[rev-vdW-DF2+SOC] chromium sulfide chloride (CrSCl) (P3m1, No. 156), at 4 GPa: calculated E_g = 0.84 eV
[HSE06] LaNiRuGe2 (I-4m2, No. 119): average DOS within approximately ±0.2 eV of the Fermi level = 0.296 states/eV per atom
[r²SCAN] In4NP2As (C2, No. 5): theoretical density = 5.431 g/cm^3, mean NN distance = 2.388 Å, a = 8.118 Å, lattice parameter b = 22.62 Å, unit-cell parameter c = 5.739 Å, β (conventional cell) = 134.9 °
[PET-OMAD-S (machine-learned potential)] Au2CuIn (I4/mmm): Debye temperature Θ_D from the average sound velocity = 116.3 K
[SevenNet-0 (machine-learned potential)] Nb2W2CN2 (Imm2): G_Hill = 79.49 GPa, Young's modulus E in the Hill approximation = 219.2 GPa, Poisson's ratio (Voigt–Reuss–Hill average) = 0.379, longitudinal acoustic velocity (polycrystalline average) = 5.852 km/s, v_t (polycrystal) = 2.587 km/s, Debye temperature Θ_D from the average sound velocity = 381.2 K
[r²SCAN] ramsdellite TiO2 (Pnma), +1% biaxial strain in the (100) plane: atomic volume = 11.5 Å³/atom [expt.: unstrained TiO2 (Pnma): volume = 11.43 Å³/atom (diffraction)]
[r2SCAN+D3(BJ)-ATM] NbSn2Se2S4 (C2/m, No. 12), -0.75% biaxial strain in the (001) plane: atomic volume = 23.4 Å³/atom
[SevenNet-0 (machine-learned potential)] Pt5Pd7 (Cm, No. 8) (remark: without LO-TO splitting): highest optical phonon frequency at Γ = 163 cm-1
[HSE06] orthorhombic potassium niobium oxide, at 2.5 GPa: atomic volume = 12.7 Å³/atom [expt.: KNbO3 (Amm2) at ambient pressure: volume = 12.94 Å³/atom (diffraction)]
[PET-MAD-S 1.6 (machine-learned potential)] Ir2Rh3Ag (P3m1, No. 156), +0.75% uniaxial strain along [0001]: ΔE vs. the undeformed cell = 0.781 meV/atom, uniaxial tensile stress (negative in compression) = 2.370 GPa
[r²SCAN] YRu4Si6 (I-42m, No. 121), -1.5% uniaxial strain along [110]: average Poisson strain = 0.444 %
[LDA] C4H8N10O8 (P-1), at 4.5 GPa: directionally averaged hole effective mass (harmonic mean) = 2.352 mₑ
[r²SCAN] KAg2TlSe2 (P-3m1, No. 164): enthalpy of formation = -0.57 eV/atom
[r2SCAN-L] AlB2-type HfB2 (P6/mmm), +2% uniaxial strain along [1-100]: atomic volume = 10.0 Å³/atom [expt.: unstrained HfB2 (P6/mmm): volume = 9.90 Å³/atom (diffraction)]
[revTPSS] Sr3HfGeO7 (I4mm): electron effective mass = 0.48 mₑ
[LDA] La2Se2HF (P-6m2, No. 187): electron effective mass = 0.35 mₑ